First-principles data

Cs2SnF6 (P-3m1) | DFT (LDA) | atomic volume 17.4 Å³/atom
ScZrCo2In (Cmmm) | DFT (LDA) | atomic volume 15.8 Å³/atom
orthorhombic TiVSi₂ (Immm, no. 71) | MACE-MPA-0 (machine-learned potential) | atomic volume 13.7 Å³/atom
monoclinic LiBiO₃ (P2₁/c, no. 14) | PET-MAD-S 1.6 (machine-learned potential) | atomic volume 13.5 Å³/atom
zinc-blende GaAs (F-43m), -1.5% biaxial strain in the (001) plane | rSCAN | atomic volume 22.5 Å³/atom; vs measured: unstrained GaAs (F-43m): volume 22.59 Å³/atom (diffraction)
orthorhombic AlBN₂ (Amm2, no. 38) | MACE-MPA-0+D3(BJ) (machine-learned potential) | atomic volume 10.5 Å³/atom
monoclinic Au₅Cu₃Sn₈ (P2/m, no. 10) | PET-MAD-S 1.6 (machine-learned potential) | atomic volume 21.3 Å³/atom
HfTi3O8 (Cmmm) | PET-OMAD-S (machine-learned potential) | atomic volume 10.8 Å³/atom